Relaxed structures from a DFT study of interstitial Fe in ZrO2 (Pca21)

They can include metastable forms and reference structures, such as a clean host or a free molecule. Learned potentials proposed many of the starting structures, and made any amorphous part.

A periodic cell (FeO64Zr32, charge +3, net moment 1 μB), relaxed in HSE06 with forces of up to 0.16 eV/Å left:
97
Lattice="10.5722 0 0 5.2861 -10.1442 0 5.2861 0 -10.1948" pbc="T T T"
Zr 16.403 -8.947 -10.161
Zr 18.704 -6.203 -10.178
Zr 10.74 -3.847 -10.183
Zr 8.083 -1.326 -10.185
Zr 13.467 -1.232 -10.176
Zr 10.719 -8.934 -10.126
Fe 13.842 -8.721 -9.964
O 12.506 -9.86 -9.123
O 14.955 -9.912 -8.979
O 20.181 -10.084 -8.856
O 12.011 -5.197 -8.897
O 17.322 -5.173 -8.899
O 9.38 -4.865 -8.9
O 14.665 -4.935 -8.912
O 12.267 -0.081 -8.889
O 13.869 -7.408 -8.592
O 8.694 -7.3 -8.45
O 6.108 -2.708 -8.519
O 16.705 -7.849 -8.399
O 11.323 -2.804 -8.424
O 13.973 -2.28 -8.382
O 8.678 -2.175 -8.414
O 11.272 -7.891 -8.297
Zr 15.728 -6.256 -7.655
Zr 10.382 -6.252 -7.616
Zr 7.788 -3.859 -7.633
Zr 13.022 -3.873 -7.592
Zr 10.437 -1.181 -7.627
Zr 18.423 -8.89 -7.525
Zr 5.071 -1.316 -7.493
Zr 13.033 -8.805 -7.334
O 14.376 -10.032 -6.353
O 6.454 -5.264 -6.366
O 14.415 -4.926 -6.361
O 6.435 -0.117 -6.434
O 11.723 -0.148 -6.357
O 9.073 -10.03 -6.277
O 11.747 -5.248 -6.337
O 9.083 -4.908 -6.342
O 14.931 -7.421 -6.066
O 9.737 -7.343 -5.876
O 7.105 -2.834 -5.911
O 9.797 -2.253 -5.893
O 17.685 -7.911 -5.813
O 12.437 -2.869 -5.846
O 4.48 -2.268 -5.787
O 12.359 -7.889 -5.677
Zr 15.96 -8.96 -5.108
Zr 8.07 -6.259 -5.063
Zr 13.357 -6.209 -5.052
Zr 5.43 -3.931 -5.073
Zr 10.682 -3.887 -5.073
Zr 8.064 -1.234 -5.091
Zr 10.639 -8.973 -5.038
Zr 13.302 -1.236 -5.034
O 6.683 -0.197 -3.858
O 14.621 -9.981 -3.816
O 11.966 -5.28 -3.789
O 6.701 -5.228 -3.809
O 9.354 -4.935 -3.804
O 14.62 -4.908 -3.816
O 11.947 -0.18 -3.833
O 9.311 -9.991 -3.743
O 5.996 -7.922 -3.317
O 8.652 -7.305 -3.291
O 13.971 -7.299 -3.347
O 6.008 -2.856 -3.303
O 11.293 -2.856 -3.321
O 3.352 -2.216 -3.256
O 8.65 -2.228 -3.34
O 11.254 -7.991 -3.222
Zr 7.705 -8.981 -2.629
Zr 13.08 -8.99 -2.602
Zr 7.77 -3.862 -2.553
Zr 13.023 -3.904 -2.558
Zr 5.108 -6.261 -2.526
Zr 10.41 -6.296 -2.542
Zr 5.138 -1.218 -2.548
Zr 10.406 -1.175 -2.529
O 6.502 -5.222 -1.265
O 3.854 -4.875 -1.27
O 9.168 -4.9 -1.285
O 6.55 -0.218 -1.286
O 1.15 -0.143 -1.27
O 14.416 -9.954 -1.239
O 9.002 -9.895 -1.175
O 11.758 -5.284 -1.244
O 12.606 -7.873 -0.831
O 12.476 -2.902 -0.797
O 4.563 -2.174 -0.755
O 9.856 -2.24 -0.789
O 7.261 -7.868 -0.748
O 4.634 -7.242 -0.733
O 7.229 -2.879 -0.743
O 9.778 -7.429 -0.611
Zr 8.058 -6.044 -0.019
Zr 10.753 -3.886 -0.004

A periodic cell (FeO64Zr32, charge +2), relaxed in HSE06 with forces of up to 0.18 eV/Å left:
97
Lattice="10.5722 0 0 5.2861 -10.1442 0 5.2861 0 -10.1948" pbc="T T T"
Zr 16.34 -8.956 -10.154
Zr 18.7 -6.216 -10.174
Zr 10.747 -3.854 -10.177
Zr 16.045 -3.885 -10.193
Zr 8.112 -1.297 -10.187
Zr 13.465 -1.217 -10.175
Zr 10.744 -8.931 -10.139
Fe 13.846 -8.714 -9.958
O 12.461 -9.913 -9.105
O 20.162 -10.062 -8.861
O 14.94 -9.943 -8.949
O 12.015 -5.205 -8.894
O 17.321 -5.184 -8.895
O 9.383 -4.867 -8.897
O 14.671 -4.905 -8.904
O 12.245 -0.102 -8.884
O 13.895 -7.34 -8.517
O 6.1 -2.73 -8.488
O 16.69 -7.866 -8.389
O 8.691 -7.286 -8.423
O 11.327 -2.82 -8.407
O 13.971 -2.258 -8.369
O 8.684 -2.184 -8.402
O 11.278 -7.89 -8.312
Zr 15.723 -6.255 -7.652
Zr 10.398 -6.245 -7.616
Zr 7.794 -3.864 -7.629
Zr 13.038 -3.876 -7.598
Zr 10.451 -1.182 -7.621
Zr 18.421 -8.902 -7.547
Zr 5.08 -1.296 -7.505
Zr 13.048 -8.833 -7.404
O 6.473 -5.256 -6.359
O 14.426 -4.912 -6.355
O 11.75 -0.152 -6.351
O 6.455 -0.129 -6.424
O 9.096 -10.012 -6.291
O 14.397 -10.008 -6.345
O 11.767 -5.244 -6.337
O 9.106 -4.897 -6.338
O 15.014 -7.368 -5.987
O 9.787 -7.314 -5.852
O 7.14 -2.838 -5.888
O 9.822 -2.235 -5.865
O 7.162 -7.92 -5.81
O 12.462 -2.864 -5.836
O 4.508 -2.252 -5.788
O 12.41 -7.9 -5.704
Zr 15.988 -8.951 -5.098
Zr 8.087 -6.257 -5.063
Zr 13.376 -6.218 -5.052
Zr 5.45 -3.924 -5.065
Zr 10.706 -3.885 -5.068
Zr 8.083 -1.218 -5.086
Zr 10.674 -8.964 -5.047
Zr 13.326 -1.218 -5.037
O 9.337 -9.985 -3.765
O 14.639 -9.973 -3.809
O 11.987 -5.272 -3.788
O 6.723 -5.226 -3.803
O 9.371 -4.925 -3.796
O 14.644 -4.907 -3.808
O 6.704 -0.186 -3.849
O 11.973 -0.175 -3.82
O 6.003 -7.921 -3.318
O 8.663 -7.296 -3.287
O 13.968 -7.288 -3.318
O 6.017 -2.85 -3.292
O 11.3 -2.857 -3.306
O 3.362 -2.213 -3.26
O 8.656 -2.215 -3.32
O 11.272 -7.979 -3.229
Zr 7.727 -8.972 -2.595
Zr 13.086 -8.98 -2.583
Zr 5.127 -6.262 -2.518
Zr 10.412 -6.292 -2.53
Zr 7.777 -3.86 -2.539
Zr 13.039 -3.898 -2.548
Zr 5.137 -1.201 -2.54
Zr 10.419 -1.173 -2.53
O 6.5 -5.209 -1.259
O 3.853 -4.882 -1.263
O 9.164 -4.905 -1.272
O 6.556 -0.213 -1.279
O 1.165 -0.145 -1.27
O 14.431 -9.95 -1.238
O 9.04 -9.943 -1.214
O 11.765 -5.275 -1.242
O 12.595 -7.886 -0.806
O 7.22 -7.839 -0.793
O 1.919 -2.892 -0.782
O 4.585 -2.191 -0.753
O 9.867 -2.232 -0.776
O 4.621 -7.241 -0.725
O 7.243 -2.872 -0.728
O 9.794 -7.408 -0.629
Zr 8.066 -6.095 -0.005

A periodic cell (FeO64Zr32, charge -1, net moment 1 μB), relaxed in HSE06 with forces of up to 0.27 eV/Å left:
97
Lattice="10.5722 0 0 5.2861 -10.1442 0 5.2861 0 -10.1948" pbc="T T T"
Zr 16.161 -8.972 -10.179
Zr 18.692 -6.256 -10.188
Zr 13.35 -6.124 -10.178
Zr 16.044 -3.876 -10.188
Zr 10.713 -3.841 -10.177
Zr 8.069 -1.13 -10.168
Zr 10.879 -8.958 -10.134
Fe 13.763 -8.546 -10.052
O 14.652 -9.98 -8.929
O 19.919 -9.948 -8.922
O 17.285 -5.266 -8.917
O 11.97 -5.232 -8.886
O 9.351 -4.88 -8.909
O 14.629 -4.858 -8.913
O 12.028 -0.196 -8.907
O 6.596 -0.368 -8.823
O 16.609 -7.949 -8.371
O 8.637 -7.251 -8.359
O 13.944 -7.256 -8.374
O 11.282 -2.866 -8.355
O 8.645 -2.218 -8.367
O 13.923 -2.198 -8.363
O 11.248 -7.95 -8.321
O 5.972 -2.941 -8.332
Zr 15.684 -6.258 -7.658
Zr 12.985 -8.996 -7.636
Zr 18.37 -8.966 -7.643
Zr 10.39 -6.238 -7.627
Zr 7.747 -3.889 -7.639
Zr 13.044 -3.879 -7.624
Zr 5.093 -1.205 -7.633
Zr 10.396 -1.191 -7.633
O 9.137 -9.988 -6.365
O 14.421 -9.99 -6.376
O 6.489 -5.266 -6.353
O 9.129 -4.899 -6.361
O 14.42 -4.902 -6.36
O 11.784 -0.186 -6.383
O 11.774 -5.243 -6.349
O 6.476 -0.18 -6.325
O 15.143 -7.282 -5.863
O 7.23 -7.961 -5.833
O 12.492 -7.923 -5.798
O 9.853 -7.273 -5.835
O 7.219 -2.882 -5.812
O 12.5 -2.877 -5.82
O 4.566 -2.226 -5.804
O 9.864 -2.207 -5.82
Zr 16.018 -8.963 -5.136
Zr 10.749 -8.941 -5.078
Zr 8.095 -6.266 -5.091
Zr 13.397 -6.263 -5.076
Zr 5.456 -3.907 -5.077
Zr 10.736 -3.891 -5.074
Zr 8.09 -1.186 -5.094
Zr 13.389 -1.199 -5.091
O 9.373 -9.984 -3.841
O 14.659 -9.971 -3.837
O 6.751 -5.244 -3.799
O 12.027 -5.244 -3.807
O 9.375 -4.905 -3.817
O 14.689 -4.919 -3.795
O 6.733 -0.17 -3.813
O 12.002 -0.19 -3.844
O 5.998 -7.935 -3.382
O 11.305 -7.944 -3.267
O 8.682 -7.297 -3.325
O 13.959 -7.278 -3.278
O 6.008 -2.855 -3.28
O 11.288 -2.873 -3.277
O 3.363 -2.207 -3.279
O 8.65 -2.19 -3.276
Zr 7.742 -8.957 -2.61
Zr 13.09 -8.97 -2.557
Zr 5.16 -6.296 -2.497
Zr 10.407 -6.265 -2.535
Zr 7.762 -3.86 -2.535
Zr 13.053 -3.882 -2.524
Zr 5.126 -1.173 -2.542
Zr 10.42 -1.171 -2.548
O 14.457 -9.974 -1.295
O 9.17 -9.946 -1.314
O 11.786 -5.254 -1.264
O 6.463 -5.151 -1.266
O 3.846 -4.889 -1.259
O 9.16 -4.851 -1.288
O 1.234 -0.176 -1.303
O 6.563 -0.209 -1.284
O 7.105 -7.743 -0.999
O 12.541 -7.927 -0.768
O 4.578 -7.264 -0.701
O 9.853 -7.256 -0.729
O 1.909 -2.866 -0.736
O 7.223 -2.856 -0.704
O 4.563 -2.176 -0.737
O 9.871 -2.188 -0.724
Zr 8.134 -1.167 -0.006

A periodic cell (FeO64Zr32, charge -2), relaxed in HSE06 with forces of up to 0.19 eV/Å left:
97
Lattice="10.5722 0 0 5.2861 -10.1442 0 5.2861 0 -10.1948" pbc="T T T"
Zr 10.74 -8.926 -10.168
Zr 13.36 -1.16 -10.16
Zr 15.954 -8.882 -10.111
Zr 8.062 -1.164 -10.126
O 11.969 -5.199 -9.013
O 17.274 -5.193 -8.976
O 14.658 -4.818 -9.003
O 14.687 -10.043 -8.885
O 19.929 -9.904 -8.891
O 9.299 -4.849 -8.928
O 12.012 -0.157 -8.882
O 6.693 -0.124 -8.898
O 14.048 -7.469 -8.736
O 8.592 -7.258 -8.384
O 11.289 -2.865 -8.379
O 6.007 -2.824 -8.396
O 13.96 -2.16 -8.392
O 11.327 -7.865 -8.328
O 16.55 -7.934 -8.326
O 8.627 -2.202 -8.337
Fe 12.761 -6.505 -7.755
Zr 7.706 -3.892 -7.659
Zr 18.292 -8.94 -7.624
Zr 10.251 -6.232 -7.637
Zr 15.455 -6.233 -7.59
Zr 13.101 -3.926 -7.64
Zr 5.108 -1.152 -7.639
Zr 10.417 -1.212 -7.625
Zr 13.064 -8.918 -7.45
O 11.819 -5.324 -6.462
O 6.509 -5.257 -6.389
O 9.13 -4.862 -6.373
O 14.471 -9.977 -6.304
O 9.126 -9.942 -6.349
O 14.559 -4.68 -6.283
O 6.491 -0.211 -6.33
O 11.79 -0.197 -6.342
O 7.222 -7.97 -5.785
O 9.852 -7.254 -5.819
O 7.21 -2.866 -5.806
O 12.485 -2.886 -5.806
O 9.846 -2.2 -5.788
O 4.585 -2.124 -5.793
O 15.186 -7.27 -5.743
O 12.524 -8.172 -5.473
Zr 13.393 -6.31 -5.177
Zr 16.032 -8.984 -5.058
Zr 8.047 -6.237 -5.112
Zr 5.463 -3.868 -5.086
Zr 10.739 -3.885 -5.112
Zr 8.076 -1.173 -5.063
Zr 13.387 -1.196 -5.089
Zr 10.704 -8.98 -5.039
O 11.973 -5.244 -3.885
O 9.328 -4.871 -3.863
O 9.328 -9.972 -3.768
O 14.634 -9.968 -3.782
O 6.7 -5.235 -3.835
O 14.632 -4.91 -3.803
O 6.675 -0.225 -3.752
O 11.997 -0.179 -3.795
O 5.976 -7.948 -3.266
O 8.6 -7.247 -3.305
O 11.252 -2.876 -3.283
O 3.341 -2.206 -3.277
O 8.621 -2.18 -3.26
O 11.212 -7.971 -3.212
O 13.906 -7.277 -3.197
O 5.966 -2.858 -3.237
Zr 10.389 -6.232 -2.608
Zr 7.727 -3.86 -2.561
Zr 13.043 -3.9 -2.586
Zr 7.741 -8.935 -2.529
Zr 12.994 -8.939 -2.523
Zr 5.077 -6.261 -2.541
Zr 5.098 -1.17 -2.484
Zr 10.387 -1.177 -2.52
O 6.465 -5.197 -1.323
O 11.772 -5.229 -1.325
O 3.827 -4.87 -1.272
O 9.149 -4.836 -1.332
O 1.163 -0.138 -1.252
O 9.065 -9.947 -1.219
O 14.381 -9.943 -1.245
O 6.421 -0.128 -1.21
O 9.857 -7.245 -0.855
O 7.157 -7.883 -0.785
O 1.928 -2.836 -0.76
O 12.47 -7.921 -0.691
O 4.559 -7.231 -0.68
O 7.197 -2.828 -0.744
O 4.549 -2.179 -0.698
O 9.849 -2.161 -0.728
Zr 8.119 -6.218 -0.091
Zr 13.331 -6.224 -0.011
Zr 5.438 -3.864 -0.003
Zr 10.749 -3.86 -0.035

A periodic cell (FeO64Zr32, charge +2, net moment 2 μB), relaxed in HSE06 with forces of up to 0.18 eV/Å left:
97
Lattice="10.5722 0 0 5.2861 -10.1442 0 5.2861 0 -10.1948" pbc="T T T"
Zr 10.694 -8.941 -10.159
Zr 16.302 -8.93 -10.181
Zr 18.711 -6.207 -10.191
Zr 10.748 -3.847 -10.19
Zr 8.082 -1.286 -10.155
Zr 13.429 -1.21 -10.189
Fe 13.796 -8.694 -9.963
O 20.001 -9.984 -8.885
O 14.76 -9.941 -8.928
O 12.025 -5.201 -8.917
O 17.32 -5.221 -8.922
O 9.391 -4.88 -8.919
O 14.664 -4.916 -8.923
O 6.822 -0.114 -8.903
O 12.122 -0.135 -8.907
O 13.863 -7.394 -8.548
O 11.269 -7.937 -8.351
O 16.65 -7.903 -8.391
O 8.673 -7.273 -8.413
O 6.056 -2.831 -8.423
O 11.319 -2.823 -8.404
O 8.681 -2.211 -8.398
O 13.974 -2.218 -8.387
Zr 15.727 -6.255 -7.658
Zr 18.401 -8.932 -7.589
Zr 10.411 -6.258 -7.633
Zr 7.787 -3.889 -7.635
Zr 13.055 -3.854 -7.618
Zr 5.139 -1.205 -7.622
Zr 10.436 -1.18 -7.627
Zr 12.99 -8.953 -7.454
O 6.481 -5.259 -6.388
O 11.781 -5.242 -6.365
O 9.129 -4.907 -6.364
O 14.432 -4.911 -6.385
O 11.767 -0.16 -6.37
O 9.128 -9.985 -6.322
O 14.402 -10.006 -6.34
O 6.461 -0.162 -6.333
O 15.075 -7.329 -5.959
O 9.828 -7.294 -5.851
O 9.856 -2.22 -5.859
O 7.197 -7.937 -5.817
O 12.446 -7.918 -5.77
O 7.209 -2.876 -5.848
O 12.495 -2.868 -5.838
O 4.562 -2.222 -5.849
Zr 16.005 -8.954 -5.115
Zr 8.1 -6.257 -5.086
Zr 13.387 -6.229 -5.088
Zr 5.451 -3.893 -5.114
Zr 10.726 -3.89 -5.087
Zr 8.096 -1.22 -5.068
Zr 13.378 -1.213 -5.081
Zr 10.695 -8.949 -5.038
O 9.356 -9.976 -3.761
O 14.666 -9.967 -3.81
O 12.008 -5.256 -3.82
O 6.722 -5.23 -3.829
O 9.371 -4.907 -3.819
O 14.654 -4.892 -3.836
O 6.731 -0.173 -3.818
O 12 -0.181 -3.837
O 11.302 -7.952 -3.252
O 6.015 -7.923 -3.323
O 8.674 -7.284 -3.302
O 13.975 -7.276 -3.33
O 11.306 -2.861 -3.297
O 6.024 -2.84 -3.314
O 3.382 -2.205 -3.283
O 8.673 -2.196 -3.289
Zr 7.732 -8.956 -2.636
Zr 13.101 -8.967 -2.587
Zr 5.133 -6.245 -2.555
Zr 7.775 -3.862 -2.58
Zr 13.053 -3.894 -2.572
Zr 10.428 -6.27 -2.537
Zr 5.154 -1.21 -2.547
Zr 10.437 -1.174 -2.53
O 14.43 -9.952 -1.252
O 6.517 -5.206 -1.284
O 11.802 -5.249 -1.271
O 3.879 -4.866 -1.282
O 9.178 -4.831 -1.294
O 6.541 -0.189 -1.282
O 1.19 -0.112 -1.266
O 9.048 -9.871 -1.176
O 12.584 -7.902 -0.785
O 7.22 -7.83 -0.79
O 4.612 -7.248 -0.752
O 1.93 -2.878 -0.771
O 7.231 -2.864 -0.751
O 9.861 -7.269 -0.697
O 4.58 -2.162 -0.748
O 9.895 -2.184 -0.73
Zr 8.089 -6.048 -0.042
Zr 10.765 -3.88 -0.004

A periodic cell (FeO64Zr32, charge +2, net moment 4 μB), relaxed in HSE06 with forces of up to 0.14 eV/Å left:
97
Lattice="10.5722 0 0 5.2861 -10.1442 0 5.2861 0 -10.1948" pbc="T T T"
Zr 16.349 -8.95 -10.185
Zr 10.673 -8.942 -10.169
Zr 18.698 -6.202 -10.182
Zr 10.742 -3.862 -10.187
Zr 8.1 -1.306 -10.177
Zr 13.435 -1.232 -10.185
Fe 13.703 -8.732 -9.947
O 12.237 -10.117 -8.971
O 14.859 -9.976 -8.965
O 20.056 -10.015 -8.877
O 12.017 -5.197 -8.899
O 17.309 -5.203 -8.908
O 9.378 -4.879 -8.908
O 14.661 -4.898 -8.915
O 12.178 -0.112 -8.91
O 6.072 -2.781 -8.462
O 16.655 -7.895 -8.389
O 8.667 -7.273 -8.413
O 13.878 -7.314 -8.431
O 11.324 -2.815 -8.42
O 8.677 -2.21 -8.401
O 13.967 -2.231 -8.381
O 11.263 -7.905 -8.337
Zr 15.704 -6.267 -7.654
Zr 18.402 -8.918 -7.574
Zr 10.396 -6.25 -7.619
Zr 7.775 -3.88 -7.63
Zr 13.046 -3.858 -7.606
Zr 5.126 -1.227 -7.588
Zr 10.436 -1.189 -7.628
Zr 12.982 -8.866 -7.387
O 14.384 -10.003 -6.354
O 6.464 -5.254 -6.369
O 14.418 -4.899 -6.365
O 11.752 -0.156 -6.377
O 6.435 -0.14 -6.351
O 9.106 -9.994 -6.322
O 11.763 -5.242 -6.346
O 9.104 -4.902 -6.347
O 15.053 -7.334 -5.934
O 7.166 -2.853 -5.869
O 4.536 -2.233 -5.85
O 9.829 -2.228 -5.857
O 7.175 -7.935 -5.811
O 9.798 -7.3 -5.849
O 12.463 -2.868 -5.843
O 12.41 -7.903 -5.705
Zr 15.986 -8.959 -5.117
Zr 8.075 -6.26 -5.07
Zr 13.378 -6.21 -5.066
Zr 5.436 -3.898 -5.092
Zr 10.701 -3.893 -5.074
Zr 8.078 -1.222 -5.077
Zr 13.353 -1.22 -5.088
Zr 10.659 -8.954 -5.031
O 9.322 -9.989 -3.794
O 14.638 -9.973 -3.814
O 11.989 -5.267 -3.8
O 6.709 -5.24 -3.812
O 9.358 -4.926 -3.802
O 14.641 -4.909 -3.82
O 6.702 -0.184 -3.829
O 11.971 -0.2 -3.847
O 5.995 -7.939 -3.329
O 8.655 -7.305 -3.288
O 13.955 -7.282 -3.313
O 6.011 -2.855 -3.303
O 11.291 -2.87 -3.298
O 3.369 -2.228 -3.306
O 8.656 -2.213 -3.309
O 11.266 -7.982 -3.213
Zr 7.716 -8.993 -2.643
Zr 13.09 -8.982 -2.596
Zr 7.762 -3.869 -2.565
Zr 13.042 -3.9 -2.565
Zr 5.123 -6.269 -2.535
Zr 10.407 -6.293 -2.522
Zr 5.117 -1.2 -2.542
Zr 10.421 -1.184 -2.537
O 9.058 -9.983 -1.272
O 11.777 -5.275 -1.253
O 6.503 -5.218 -1.266
O 3.861 -4.877 -1.273
O 9.165 -4.877 -1.28
O 6.553 -0.218 -1.282
O 1.166 -0.126 -1.28
O 14.42 -9.957 -1.25
O 12.589 -7.902 -0.788
O 7.152 -7.83 -0.803
O 1.918 -2.892 -0.786
O 4.579 -2.203 -0.76
O 9.876 -2.21 -0.755
O 4.588 -7.246 -0.738
O 7.234 -2.884 -0.743
O 9.817 -7.348 -0.637
Zr 8.074 -6.054 -0.006
Zr 10.756 -3.886 -0.004

A periodic cell (FeO64Zr32, charge +4, net moment 4 μB), relaxed in HSE06:
97
Lattice="10.5722 0 0 5.2861 -10.1442 0 5.2861 0 -10.1948" pbc="T T T"
Zr 16.489 -8.868 -10.188
Zr 18.73 -6.166 -10.168
Zr 10.751 -3.842 -10.191
Zr 13.446 -1.241 -10.173
Zr 10.675 -8.943 -10.108
Zr 8.003 -1.405 -10.125
Fe 13.808 -8.777 -9.946
O 12.411 -9.933 -9.061
O 14.912 -9.822 -8.988
O 12.028 -5.181 -8.902
O 17.334 -5.142 -8.897
O 14.679 -4.961 -8.906
O 9.393 -4.851 -8.895
O 12.222 -0.074 -8.889
O 20.12 -10.057 -8.83
O 13.86 -7.459 -8.658
O 6.173 -2.635 -8.591
O 8.703 -7.299 -8.456
O 16.731 -7.829 -8.412
O 11.347 -2.79 -8.434
O 14.005 -2.293 -8.403
O 8.711 -2.165 -8.389
O 11.286 -7.89 -8.274
Zr 10.382 -6.256 -7.611
Zr 15.756 -6.25 -7.641
Zr 7.803 -3.861 -7.614
Zr 13.037 -3.87 -7.588
Zr 10.459 -1.192 -7.615
Zr 18.429 -8.893 -7.517
Zr 5.094 -1.292 -7.512
Zr 13.014 -8.783 -7.249
O 14.375 -10.057 -6.367
O 6.459 -5.255 -6.371
O 14.431 -4.931 -6.36
O 6.432 -0.101 -6.403
O 11.725 -0.143 -6.36
O 9.07 -10.031 -6.253
O 11.757 -5.255 -6.342
O 9.086 -4.916 -6.336
O 14.862 -7.466 -6.139
O 9.721 -7.357 -5.877
O 12.443 -2.875 -5.853
O 7.101 -2.829 -5.923
O 9.812 -2.262 -5.903
O 17.653 -7.896 -5.824
O 4.489 -2.272 -5.826
O 12.33 -7.885 -5.623
Zr 15.952 -8.966 -5.121
Zr 8.073 -6.268 -5.051
Zr 5.425 -3.924 -5.078
Zr 10.683 -3.898 -5.069
Zr 8.065 -1.244 -5.091
Zr 10.614 -8.98 -5
Zr 13.361 -6.198 -5.048
Zr 13.311 -1.253 -5.03
O 6.681 -0.214 -3.851
O 14.62 -9.987 -3.824
O 11.966 -5.289 -3.796
O 6.692 -5.234 -3.814
O 9.349 -4.944 -3.8
O 14.618 -4.912 -3.82
O 11.938 -0.19 -3.848
O 9.304 -10.007 -3.699
O 13.991 -7.307 -3.367
O 8.654 -2.238 -3.353
O 5.996 -7.925 -3.325
O 8.647 -7.318 -3.282
O 6.009 -2.862 -3.31
O 11.299 -2.86 -3.332
O 3.369 -2.238 -3.275
O 11.258 -8.007 -3.192
Zr 7.677 -8.996 -2.651
Zr 13.093 -9 -2.628
Zr 7.774 -3.876 -2.572
Zr 13.022 -3.919 -2.581
Zr 5.112 -6.26 -2.532
Zr 10.418 -6.307 -2.526
Zr 5.146 -1.247 -2.53
Zr 10.4 -1.188 -2.531
O 6.524 -5.233 -1.272
O 3.877 -4.858 -1.272
O 9.179 -4.868 -1.283
O 6.535 -0.195 -1.285
O 1.117 -0.119 -1.276
O 14.394 -9.962 -1.232
O 11.781 -5.281 -1.246
O 8.949 -9.876 -1.136
O 12.668 -7.849 -0.849
O 7.201 -2.861 -0.774
O 12.446 -2.912 -0.843
O 9.844 -2.235 -0.788
O 7.281 -7.896 -0.71
O 4.667 -7.23 -0.728
O 4.526 -2.153 -0.728
O 9.858 -7.357 -0.649
Zr 8.073 -6.014 -0.025
Zr 10.749 -3.891 -0.013

A periodic cell (FeO64Zr32), relaxed in HSE06 with forces of up to 0.18 eV/Å left:
97
Lattice="10.5722 0 0 5.2861 -10.1442 0 5.2861 0 -10.1948" pbc="T T T"
Zr 16.23 -8.949 -10.167
Zr 18.706 -6.241 -10.184
Zr 16.051 -3.868 -10.18
Zr 10.715 -3.831 -10.184
Zr 10.835 -8.96 -10.138
Zr 8.056 -1.13 -10.145
Fe 13.842 -8.611 -10.025
O 14.69 -9.955 -8.933
O 19.929 -9.952 -8.907
O 17.3 -5.264 -8.918
O 11.993 -5.223 -8.904
O 9.37 -4.883 -8.909
O 14.636 -4.895 -8.916
O 12.058 -0.178 -8.898
O 6.583 -0.388 -8.807
O 13.894 -7.336 -8.507
O 11.259 -7.963 -8.35
O 16.622 -7.932 -8.37
O 8.65 -7.258 -8.372
O 11.284 -2.857 -8.37
O 8.644 -2.206 -8.364
O 13.927 -2.213 -8.38
O 5.97 -2.95 -8.327
Zr 15.694 -6.259 -7.66
Zr 12.97 -9.035 -7.644
Zr 18.384 -8.959 -7.618
Zr 10.398 -6.254 -7.629
Zr 7.755 -3.886 -7.636
Zr 13.041 -3.873 -7.62
Zr 5.082 -1.222 -7.619
Zr 10.406 -1.19 -7.626
O 14.407 -9.995 -6.372
O 6.479 -5.275 -6.366
O 11.766 -5.242 -6.357
O 9.126 -4.907 -6.362
O 14.41 -4.921 -6.375
O 11.769 -0.176 -6.372
O 9.127 -9.997 -6.342
O 6.466 -0.189 -6.318
O 15.12 -7.297 -5.904
O 7.22 -7.959 -5.814
O 12.477 -7.925 -5.83
O 9.841 -7.288 -5.845
O 7.215 -2.892 -5.811
O 12.491 -2.872 -5.828
O 4.55 -2.237 -5.8
O 9.858 -2.209 -5.83
Zr 16.007 -8.957 -5.129
Zr 10.745 -8.949 -5.072
Zr 8.094 -6.264 -5.091
Zr 13.376 -6.269 -5.087
Zr 5.447 -3.908 -5.09
Zr 10.728 -3.89 -5.079
Zr 8.083 -1.194 -5.09
Zr 13.379 -1.208 -5.076
O 9.368 -9.975 -3.801
O 14.662 -9.97 -3.829
O 6.737 -5.236 -3.808
O 12.018 -5.243 -3.81
O 9.372 -4.903 -3.816
O 14.669 -4.906 -3.81
O 6.735 -0.168 -3.808
O 11.996 -0.182 -3.834
O 6.005 -7.925 -3.341
O 11.314 -7.936 -3.279
O 8.679 -7.283 -3.31
O 13.963 -7.284 -3.306
O 11.289 -2.865 -3.284
O 6.002 -2.844 -3.284
O 3.358 -2.197 -3.265
O 8.652 -2.188 -3.278
Zr 7.743 -8.951 -2.628
Zr 13.098 -8.971 -2.562
Zr 7.762 -3.853 -2.552
Zr 5.136 -6.266 -2.522
Zr 10.423 -6.264 -2.54
Zr 13.044 -3.876 -2.527
Zr 5.126 -1.19 -2.532
Zr 10.419 -1.175 -2.536
O 14.451 -9.966 -1.28
O 6.48 -5.177 -1.271
O 11.788 -5.244 -1.263
O 3.855 -4.877 -1.262
O 9.157 -4.843 -1.286
O 6.547 -0.197 -1.28
O 1.22 -0.146 -1.284
O 9.098 -9.882 -1.249
O 7.183 -7.781 -0.887
O 12.562 -7.912 -0.777
O 4.601 -7.264 -0.723
O 9.866 -7.263 -0.72
O 1.906 -2.852 -0.735
O 7.216 -2.856 -0.722
O 4.56 -2.152 -0.733
O 9.872 -2.187 -0.722
Zr 8.073 -6.092 -0.017
Zr 8.133 -1.174 -0.003
